First-principles data

According to HSEsol, BaFeF4 (Cmc21, no. 36) has a heat of formation of -3.32 eV/atom.
According to the Bethe-Salpeter equation (on r2SCAN's bands), Cs2AgBiCl6 double perovskite (Fm-3m) has a lowest singlet exciton binding energy from the Bethe–Salpeter equation of 0.671 eV, an E(S1) − E(T1) of 157.8 meV, an oscillator strength f of the lowest-energy bright exciton, maximized over light polarization of 4.5 per nm³, a total oscillator strength per unit volume of the lowest-energy bright exciton of 4.54 per nm³, an energy difference ΔE between the first non-dark singlet state and the lowest singlet state of 148 meV and an energy of the first bright exciton relative to the lowest singlet exciton of 148 meV.
At the r2SCAN+rVV10 level, Ho2Mg (Cmcm, no. 63) shows a ratio of the two largest principal plasma energies (smaller/larger) of 0.81, an integrated solar absorptance A_sol of an optically flat surface of 42 %, a light transmittance τv of a layer of thickness 10 nm under daylight illumination of 22 %, a LSPR quality factor −ε′/ε″ (λ = 633 nm) of 0.00, a reflectivity at 633 nm of 53 % and a polarization-dependent reflectance difference (633 nm) of 7 points.
At the phonons at Γ and the response to a field (r2SCAN+rVV10) level, ε-In2S3 shows a total (electronic + ionic) dielectric constant passed to AMSET of 18.1 and a polar phonon effective energy ħω_eff of 36 meV.
At the DFT (r2SCAN) level, Fe5Ni (Cmmm) shows a mean atomic volume of 11.6 Å3/atom.
At the DFT (r2SCAN) level, Zn2SnS4 (I-4, no. 82) (temperature: 300) shows a κph ∥ c (300 K, BTE, r2SCAN) of 9.80 W m-1 K-1.
According to DFT (r2SCAN), Ta2BC (Cmcm, no. 63) has a mass density of 14.11 g/cm³, an energy relative to competing phases of 46 meV atom⁻¹, a crystal binding energy relative to isolated atoms of 8.17 eV/atom and a total density of states (TDOS) at EF of 0.32 per eV per atom.
At the DFT (r2SCAN) level, LiCaBi (Pnma) shows a r2SCAN electronic dielectric constant of 10.51.
At the the Boltzmann equation for a metal (on r2SCAN's electron-phonon coupling, with PBEsol's spin-orbit correction) level, Sc3IrAg2 (Cmmm, no. 65) shows an electron MFP at 300 K (r²SCAN, incl. SOC correction if any) of 6.0 nm, a phonon contribution to the electrical resistivity at 300 K of 25.77 μΩ cm, a line resistivity at 8 nm linewidth and 300 K (square cross-section, r2SCAN with any spin-orbit coupling correction) of 32.7 μΩ cm, a Drude momentum relaxation time of electrons at 300 K in r2SCAN, with any spin-orbit coupling correction included of 11.7 fs, a ρ_max/ρ_min over directions (r2SCAN, SOC-corrected where applicable) of 1.27 and a lowest principal value of ρe-ph at 300 K from r2SCAN with any correction for spin-orbit interaction of 23.38 μΩ cm.
At the DFT (r2SCAN) level, InNbO4 (C2/m, no. 12) shows a BTE-calculated LTC along the a axis at 300 K using r2SCAN of 5.59 W m-1 K-1, a κ_lat,b (300 K, BTE, r2SCAN) of 9.04 W m-1 K-1, a κph ∥ c (300 K, BTE, r2SCAN) of 4.86 W m-1 K-1, a mean free path above which phonons carry half of the heat at 300 K (Boltzmann transport, r²SCAN) of 36.2 nm, an isotopically pure average lattice thermal conductivity at 300 K (r2SCAN, BTE) of 6.59 W m-1 K-1 and a τ_4ph⁻¹/τ_tot⁻¹ for heat-carrying modes (r2SCAN-BTE, T = 300 K) of 7.8 %.
According to DFT (r2SCAN), the (10-17) surface of BaCd(CO3)2 (R-3) has a surface energy σ of 0.52 J m⁻².
According to BSE on r2SCAN, CdCN2 (R-3m, no. 166) has a linear dichroism in C K-edge XAS of 18.30 Mb and a Bethe-Salpeter exciton binding energy Eb of the first C 1s absorption peak of 2.1 eV.
According to r2SCAN+rVV10, NiAs-type NiTe has a net spin moment of 0.00 μB/atom.
At the r2SCAN+U level, CaFeSi2O6 (C2/c) shows a mean atomic volume of 11.3 Å3/atom. In experiments on CaFeSi2O6 (C2/c), the volume is 11.25 Å³/atom (diffraction).
At the DFT (r2SCAN) level, Y6BiO12 (R-3, no. 148) shows a heat of formation of -3.25 eV/atom.
At the DFT (r2SCAN) level, BaSi6N8 (Imm2, no. 44) shows a mean atomic volume of 12.0 Å3/atom.
At the strained cells' levels (r2SCAN, without spin-orbit coupling) level, Sn7SiO16 (Immm, no. 71) shows a CBM deformation potential E_def of 10.2 eV.
At the hybrid DFT (HSE06) level, Sr-åkermanite (Sr2MgSi2O7) shows a calculated band gap of 6.33 eV. When it is measured, the optical gap is 7.0 eV (roughly, between 10 K and room temperature, from the excitation spectra of Eu²⁺).
At the DFT (r2SCAN) level, a LuNi5(21-31) slab (P6/mmm, no. 191) shows a work function φ of 4.23 eV.
At the DFT (r2SCAN) level, Sr3Ga2O6 (Cmc21, no. 36) shows a modulus of rigidity of 31 GPa and a Young's modulus of 76 GPa.
According to r2SCAN with independent particles and r2SCAN0's gap, Zn2AuF5 (Cmcm, no. 63) (gap: own, wavelength: 589, thickness: 500) has a spread in the absorption edge across light polarizations of 0.91 eV, an abs. coeff. (589 nm) of 0.00 per μm, a maximum theoretical power conversion efficiency (PCE) of a solar absorber layer 500 nm thick of 2.1 %, an IPA optical dielectric constant of 2.64 and an Abbe no. of 40.2.
At the r2SCAN+rVV10 level, MgIn2Te4 (I-4, no. 82) shows a mass density of 5.15 g/cm³, an energy relative to competing phases of -11 meV atom⁻¹ and a crystal binding energy relative to isolated atoms of 3.05 eV/atom. In the lab, MgIn2Te4 (β-Cu2HgI4 type, I-42m) shows a density of 5.39 g/cm³.
At the Boltzmann equation in r2SCAN level, Ga4GeSb2Se (I-42m, no. 121) shows a relative coherence contribution to the lattice thermal conductivity at 300 K (BTE, r2SCAN) of 1.24 %, a κL,max/κL,min at 300 K (r2SCAN, BTE) of 1.10, a 300 K lattice thermal conductivity (LTC) in the lowest-κ direction from r2SCAN Boltzmann transport calculations of 8.30 W m-1 K-1, a r2SCAN Boltzmann-equation mean phonon linewidth relative to frequency at 300 K of 0.89 % and a Tr(κL)/3 (r2SCAN, T = 300 K) of 8.9 W m-1 K-1.
At the DFT-PBEsol level, Sc3HfO (Pm-3m, no. 221) shows a bulk modulus of 99 GPa.
According to DFT (r2SCAN), the (100) surface of Ni21Ge2B6 (Fm-3m) has a work function φ of 5.04 eV.
At the DFT (r2SCAN) level, Li2Tl2GeTe4 (Fmm2, no. 42) shows a clamped-ion dielectric permittivity ε(∞) of 10.02.
At the perturbation theory (r2SCAN) level, Zn2PBr (I-42d, no. 122) shows an ε_inf specified in the AMSET settings of 5.8.
At the r2SCAN+U level, DyCrTeO6 (P-31c, no. 163) shows a modulus of rigidity of 82 GPa and a Young's modulus of 211 GPa.
According to rev-vdW-DF2, LiCdBO3 (P-1, no. 2) has a heat of formation of -2.08 eV/atom.
According to DFT (r2SCAN), a TaNi4P2(2 1 1) slab (P42/mnm, no. 136) (spin-paired calculation) has a surface energy σ of 1.86 J m⁻².
At the AMSET without the carriers' screening of phonons (r2SCAN's bands fitted to HSE06's, with spin-orbit coupling) level, In2TeSe4 (I4/m, no. 87) shows an electron mobility at 600 K (AMSET) of 51 cm²/Vs, an AMSET-calculated power factor (PF) at 600 K, maximised over electron concentration of 11.3 μW/(cm K²), a Seebeck coefficient calculated with AMSET at 600 K and an electron concentration of 10¹⁹ cm⁻³ of -309 uV/K, a maximum figure of merit zT under electron doping at 600 K using an assumed lattice thermal conductivity of 0.50, an electron drift mobility along the second-best axis at T = 600 K from AMSET of 52 cm²/Vs and an intrinsic electron–polar-phonon scattering rate at 600 K of 126.0 per ps.
According to DFT-PBEsol, an YCuSb2(1 1 2) slab (P4/nmm, no. 129) has a work function φ of 4.26 eV.